At the PBE level, AgCuHgI4 (silver copper mercury iodide) (space group P222) ((001) plane strained biaxially by +2%) shows an average volume per atom of 38.2 Å³ per atom.

According to PET-OMat-S (machine-learned potential), CrNb2CN2 (space group Immm) ((001) plane strained biaxially by +2.4%) has an average volume per atom of 10.9 Å³ per atom.

At the PBEsol level, MgSc2S4 (space group Fd-3m) (+3% biaxial strain in the (001) plane) shows an average volume per atom of 21.4 Å³ per atom. Experiment gives unstrained MgSc2S4 (Fd-3m) a volume of 21.43 Å³/atom (diffraction).

At the MACE-MPA-0 (machine-learned potential) level, HfCo6Ge3Si3 (space group P-6m2) (uniaxial [11-20] strain of -1.5%) shows an average volume per atom of 12.6 Å³ per atom.